Calculated properties

LDA gives SnMg2GeN4 (Pmn21) a computed largest spacing between adjacent energy levels near the Fermi level of 1.488 eV and a computed electronic gap between occupied and empty levels of 1.488 eV.
r2SCAN+rVV10 predicts that Se(O) (next to 1 Ti) in Ruddlesden-Popper strontium orthotitanate (dopant: Se, 2.78%) has a computed largest spacing between adjacent energy levels near the Fermi level of 2.066 eV and a computed electronic gap between occupied and empty levels of 2.066 eV. Experiment gives undoped Sr2TiO4 (K2MgF4-type layered perovskite, I4/mmm) a band gap of 3.46 eV (powder, diffuse reflectance spectroscopy).
HSE06 predicts that beta-indium monoselenide has a computed largest spacing between adjacent energy levels near the Fermi level of 1.252 eV and a computed electronic gap between occupied and empty levels of 1.252 eV. As measured, InSe (P63/mmc) has a band gap of 1.27 eV (300 K, optical absorption).
DD-RSH-CAM predicts that Sb2Se2Te (R3m) has a computed largest spacing between adjacent energy levels near the Fermi level of 0.604 eV and a computed electronic gap between occupied and empty levels of 0.604 eV.
r2SCAN+rVV10 gives Cl(Br) (next to 2 Mg and 1 Ni) in NiMg2Br6 (C2/m) (on 1 of 18 sublattice sites) a computed largest spacing between adjacent energy levels near the Fermi level of 2.307 eV and a computed electronic gap between occupied and empty levels of 1.999 eV.
GAM gives neutral N(i) in GaIn3N4 (P-4m2) (32 atoms per supercell) (remark: doubtful: the moment doesn't fit the electron count, so bands are partly filled on this k-mesh) a computed largest spacing between adjacent energy levels near the Fermi level of 0.334 eV and a computed electronic gap between occupied and empty levels of 0.000 eV.
HSE06 predicts that a neutral Se vacancy (site 3 of 3) in Cd7S4Se3 (R3m) (42-atom cell) has a computed largest spacing between adjacent energy levels near the Fermi level of 1.749 eV and a computed electronic gap between occupied and empty levels of 1.749 eV.
sX-LDA predicts that Ir(W) in barium tungstate (C2/c) (on 1 of 4 sublattice sites) has a computed largest spacing between adjacent energy levels near the Fermi level of 1.668 eV, a computed electronic gap between occupied and empty levels of 1.668 eV, a total spin moment m_s of the cell of 1 Bohr magnetons and a largest atomic spin magnetic moment of 0.453 Bohr magnetons.
r²SCAN gives Cu(Cd) in CdAg2SiSSe3 (Cm) (on 1 of 4 sublattice sites) (remark: doubtful: the moment doesn't fit the electron count, so bands are partly filled on this k-mesh) a computed largest spacing between adjacent energy levels near the Fermi level of 0.944 eV and a computed electronic gap between occupied and empty levels of 0.000 eV.
LDA gives Bi(Mg) in chalcopyrite magnesium silicon phosphide (on 1 of 16 sublattice sites) a computed largest spacing between adjacent energy levels near the Fermi level of 0.546 eV and a computed electronic gap between occupied and empty levels of 0.000 eV. When undoped MgSiP2 (chalcopyrite, I-42d) is measured, the band gap is 2.34 eV (UV-vis-NIR transmittance).
HSE06 gives In3AlSb4 (Cm) a computed largest spacing between adjacent energy levels near the Fermi level of 0.699 eV and a computed electronic gap between occupied and empty levels of 0.699 eV.
GW (G₀W₀@HSE06) gives neutral Va(Sn) in strontium orthostannate (Pbam) (28 atoms per supercell) (remark: doubtful) a computed largest spacing between adjacent energy levels near the Fermi level of 2.530 eV. In the lab, undoped Sr2SnO4 (Cmce) shows an optical gap of 4.6 eV (roughly, at an unstated temperature, by optical absorption).